Computed values

* CdFeMn4O8 (space group F-43m): PBE+U maximum site-projected spin moment 4.190 μ_B
* rocksalt nickel monoxide: MS2 (remark: not the ground state) maximum site-projected spin moment 1.702 μ_B; vs experiment: ordered moment 2.2 μB (for Ni, 300 K, magnetic X-ray scattering)
* La₂FeAlO₆ (space group P4/mmm): LDA+U (remark: doubtful) maximum site-projected spin moment 4.070 μ_B
* MnPS₃ (manganese thiophosphate) (space group C2/m), (001) biaxial strain, ε = +0.8%: LDA maximum site-projected spin moment 4.176 μ_B; vs experiment: unstrained MnPS3 (C2/m): ordered moment 4.43 μB (for Mn, by neutron diffraction)
* EuMnCoAs₂ (space group I4̄m2), ε_[110] = +2.4%, uniaxial: PBEsol maximum site-projected spin moment 6.663 μ_B, ΔE vs. the undeformed cell 5.036 meV per atom, σ (uniaxial, tension positive) 4.178 GPa
* GeCr2SiTe6 (space group R3), +2.25% shear strain between [1-100] and [11-20]: PBEsol0 maximum site-projected spin moment 3.367 μ_B
* NaFe₃O₂F₆ (space group P2₁/c): r²SCAN maximum site-projected spin moment 4.180 μ_B
* TiVO₄ (space group Pmn2₁): HSE06 maximum site-projected spin moment 0.807 μ_B
* cubic CuRh₂O₄, at a pressure of 3 GPa: PBEsol maximum site-projected spin moment 0.223 μ_B; vs experiment: CuRh2O4 (I41/amd): ordered moment 0.56 μB (for Cu, reduced by quantum fluctuations, at 4 K, by neutron diffraction, on a powder)
* Cr4AlS8 (space group F-43m), on the lattice of Mo4AlS8: HSEsol maximum site-projected spin moment 2.979 μ_B
* Os₃Si (space group Fm3̄m), in the unit cell of Mo₃Si: PBEsol (remark: doubtful) maximum site-projected spin moment 0.000 μ_B
* H₂NiO₂ (space group P3̄m1), at a pressure of 1 GPa: rev-vdW-DF2 maximum site-projected spin moment 1.586 μ_B; vs experiment: H2NiO2 (beta, brucite type, P-3m1) at ambient pressure: ordered moment 2 μB (powder, for Ni, neutron diffraction)
* MnZnTe₂ (space group P4̄m2): revPBE maximum site-projected spin moment 3.948 μ_B
* EuNi₂As₂ (space group I4/mmm): r²SCAN maximum site-projected spin moment 6.443 μ_B
* CrHfN2 (space group P4/mmm): HSE06 maximum site-projected spin moment 3.043 μ_B
* KMn₂Se₂O₁₀ (space group C2/m): PBE+U maximum site-projected spin moment 3.810 μ_B
* alpha-cobalt sulphate, ferromagnetic (001) sheets with alternating magnetization: r2SCAN+rVV10 maximum site-projected spin moment 2.720 μ_B; vs experiment: CoSO4 (CrVO4 type, Cmcm): ordered moment 3.3 μB (for Co)
* GdN (gadolinium(III) nitride) (space group Fm3̄m): HSE06 maximum site-projected spin moment 6.879 μ_B; vs experiment: GdN (Fm-3m): ordered moment 7 μB (film, 79.4 nm, for Gd, SQUID saturation magnetisation)
* ScZr₄Ni₅Sn₅ (space group R3m): PBE maximum site-projected spin moment 0.000 μ_B
* Sr₄V₂AgO₉ (space group Fmm2): PBE+U maximum site-projected spin moment 0.650 μ_B
* K₂NiF₄ (dipotassium nickel tetrafluoride) (space group I4/mmm): LDA (remark: not the ground state) maximum site-projected spin moment 1.677 μ_B; vs experiment: ordered moment 2 μB (K2NiF4 type, for Ni)
* Mn₃SO₆ (space group R3): PBE+U maximum site-projected spin moment 4.610 μ_B
* orthorhombic lithium copper vanadate, (010) biaxial strain, ε = -4.5%: PBEsol maximum site-projected spin moment 0.599 μ_B, ΔE vs. the undeformed cell 28.09 meV per atom; vs experiment: LiCuVO4 (Imma): ordered moment 0.31 μB (for Cu, by neutron diffraction, on a single crystal)
* PbCu₃Cr₄O₁₂ (space group R3̄): r²SCAN maximum site-projected spin moment 2.620 μ_B
* CoP₂O₆ (cobalt(II) metaphosphate) (space group P4₂/mnm): rSCAN maximum site-projected spin moment 2.634 μ_B
* Fe₄O₃F₅ (space group Cmcm): HSE06 (remark: not the ground state) maximum site-projected spin moment 3.902 μ_B
* La₂MnNiO₆ (space group Fm3̄m): PBEsol maximum site-projected spin moment 2.911 μ_B; vs experiment: La2MnNiO6 (double perovskite): ordered moment 3 μB (ceramic, for Mn, neutron diffraction)
* NiAs₂O₆ (space group P3̄1m): HSE06 maximum site-projected spin moment 1.769 μ_B; vs experiment: ordered moment 2.11 μB (for Ni, neutron powder diffraction)
* PbMnF4 (space group I41/a): r²SCAN maximum site-projected spin moment 4.600 μ_B
* CsFeNiF5 (space group Imma): r²SCAN maximum site-projected spin moment 3.690 μ_B
* LiCrO₂ (lithium chromite) (space group C2/m): RPBE maximum site-projected spin moment 2.700 μ_B; vs experiment: LiCrO2 (R-3m): ordered moment 2.68 μB (for Cr, neutron diffraction)
* Mn₇ZnO₁₂ (space group R3̄): PBE+U maximum site-projected spin moment 3.960 μ_B